As measured, AlF3 (R-3c) has a volume of 10.90 Å³/atom (diffraction). At the PET-MAD-S 1.6 (machine-learned potential) level, α-aluminium fluoride shows an atomic volume of 10.7 Å³ per atom.
At the r2SCAN+D3(BJ) level, AsSCl (P3m1) shows an atomic volume of 22.3 Å³ per atom.
Experimentally, SnSe (Fm-3m) has a volume of 27.27 Å³/atom (diffraction). At the LDA level, orthorhombic tin monoselenide (Pnma) shows an atomic volume of 25.3 Å³ per atom.
According to LDA, Sn3GeS2Se6 (P3m1) has an atomic volume of 23.1 Å³ per atom.
According to r2SCAN, TiMo2Ni9 (Fmmm) has a mass density of 9.230 g/cm³, a mean distance to the closest neighbouring atom of 2.502 Å, a length of lattice vector a of 5.012 Å, a b-axis lattice constant of 7.313 Å, a c of 15.08 Å and a mean bond length between the Ni site and its 12 nearest neighbours of 2.535 Å.
According to r2SCAN, CaBeAsH (P3m1) has a ΔHf of -0.86 eV atom⁻¹.
At the MS-B86bl level, ordered GaTe0.5Se0.5 (Pm) (remark: doubtful: it includes the strain energy of another functional's geometry) shows an enthalpy of mixing ΔH_mix from the R3m end members GaSe and GaTe of 12.80 meV atom⁻¹.
According to HSE06, InGdPtGe2 (I-4m2) has an atomic volume of 20.1 Å³ per atom.
At the SevenNet-0+D3(BJ) (machine-learned potential) level, Sr2Ca4GeO8 (I4/mmm) shows a bulk modulus of 102 GPa.
According to LDA, CaInO2I (C2/m) has an atomic volume of 19.7 Å³ per atom.
At the DD-r2SCANH level, indium(III) arsenate (I41/a) shows a computed min. direct gap of 4.676 eV.
At the HSE06 level, Cs2TlVSe4 (I-42m) (-0.75% uniaxial strain along [110]) shows a lowest optical phonon frequency at Γ (imaginary shown as negative) of 28.66 cm⁻¹.